Simulation summary

Task: estimate the r²SCAN result for the (012) face of orthorhombic PrThCo4 in Pmmm.
Answer: surface energy 1.35 J m-2

Task: estimate the r²SCAN+rVV10 result for the (010) face of orthorhombic BiInS2 in Pmc2_1.
Answer: work function Φ 3.99 eV

Task: estimate the r²SCAN result for orthorhombic GdRhIn2 in Cmcm.
Answer: bulk modulus 94 GPa

Q: What does PBEsol give for tetragonal TiCd in P4/nmm?
A: The mean atomic volume is 18.2 A^3/atom.
As measured, TiCd (P4/nmm) has a volume of 18.88 Å³/atom (diffraction).

Task: estimate the r²SCAN result for orthorhombic YAs5O14 in Pnma.
Answer: net magnetization 0.00 μ_B/atom

Q: What does r²SCAN give for the (11-26) face of rhombohedral La2MgNi9 in R3m?
A: The surface energy is 1.60 J m-2.

Task: estimate the DD-r²SCANH with spin-orbit coupling result for chalcopyrite MgSiAs2 in I-42d.
Answer: calculated energy gap 1.99 eV
In experiments on MgSiAs2 (I-42d), the optical gap is 1.83 eV (at an unstated temperature).

Q: What does PBEsol, with HSE06's band energies give for tetragonal SrTiN2 in P4/nmm?
A: The electron mobility weighted by the density-of-states effective mass to the power 3/2 is 180 cm² V⁻¹ s⁻¹ and the c-axis electron mobility (tetragonal, trigonal or hexagonal) is 1 cm² V⁻¹ s⁻¹.

Task: estimate the r²SCAN with independent particles and HSE06's gap result for chalcopyrite copper aluminium disulphide (gap: HSE06, wavelength: 589, thickness: 500).
Answer: spread in the absorption edge across light polarizations 0.17 eV, absorption coefficient at 589 nm 0.00 per μm, maximum theoretical power conversion efficiency (PCE) of a solar absorber layer 500 nm thick 1.9 %, ε∞ (IPA) 5.57 and Abbe number 17.5

Q: What does r²SCAN give for the (010) face of orthorhombic Fe2NiB in Pnma?
A: The surface energy is 2.58 J m-2.

Q: What does r²SCAN+rVV10 give for monoclinic Na2MgZr(PO4)2(SO4) in Cc?
A: The net magnetization is 0.00 μ_B/atom.

Task: estimate the r²SCAN+rVV10 result for rhombohedral Ca2P2Se6 in R-3.
Answer: density 3.82 g/cm^3, energy above the lowest-energy combination of other phases 47 meV/atom and atomisation energy per atom 3.79 eV atom⁻¹